DFT results

When SbBO3 in P21/c is calculated with r²SCAN, the electronic permittivity is 3.49, the lowest optical vibration at Γ is 42 cm⁻¹, the highest vibration at Γ, with the longitudinal shift is 1472 cm⁻¹ and the mean frequency of the polar vibrations is 82 cm⁻¹.

We ran r2SCAN+rVV10 on Y2NiAs2 in P63/mmc and found that its density is 6.28 g/cm³, its energy above competing phases is 34 meV/atom, its cohesive energy is 5.37 eV/atom and its states at Fermi level is 0.24 per eV per atom.

In the lab, CdO (fcc, Fm-3m) shows a formation enthalpy of -258.2 kJ/mol (298 K). We ran HSE06 on hexagonal cadmium monoxide (CdO) in P63/mmc and found that its formation energy is -1.0 eV per atom.

We ran r²SCAN on trigonal Ga6Ge2SiS3 in P3m1 and found that its density is 4.27 g/cm³, its energy above competing phases is 123 meV/atom, its cohesive energy is 3.46 eV/atom and its states at Fermi level is 0.14 per eV per atom.

We ran r²SCAN on hexagonal Be4OsSi in P-6m2 and found that its net magnetic moment is 0.0 μB per atom.

In the lab, Cu2HgI4 (I-42m) shows a volume of 32.45 Å³/atom (diffraction). We ran r2SCAN+D4 on tetragonal copper tetraiodomercurate (Cu2HgI4) in I-4 and found that its volume is 33 Å³ per atom.

When triclinic HgAg3AsO4 in P1 is calculated with r²SCAN, the net magnetic moment is 0.0 μB per atom.

We ran r2SCAN+rVV10 on monoclinic MgTl2SiSe4 in C2/c and found that its density is 5.76 g/cm³, its energy above competing phases is 38 meV/atom and its cohesive energy is 3.51 eV/atom.

We ran PBE on tetragonal Be12Au in I4/mmm and found that its spin polarisation of the current, negative for the minority spin is 0.0 %.

We ran PBEsol on tetragonal SnTaRh2 in I4/mmm and found that its phonon-limited resistivity at 300 K along the best direction is 60.10 μΩ cm, its ratio of the highest to the lowest resistivity by direction is 1.36, its phonon-limited resistivity at 77 K by Ziman's formula is 14.70 μΩ cm, its rise of the phonon-limited resistivity with temperature at 300 K is 0.346 % per K, its Drude lifetime of the electrons at 300 K is 4.2 fs and its plasma energy in PBEsol is 4.00 eV.

When Cs2CN2HCl in Pnma is calculated with r²SCAN, the volume is 24 Å³ per atom.

When rhombohedral Hf2AlN3 in R3m is calculated with r2SCAN+rVV10, the volume is 11 Å³ per atom.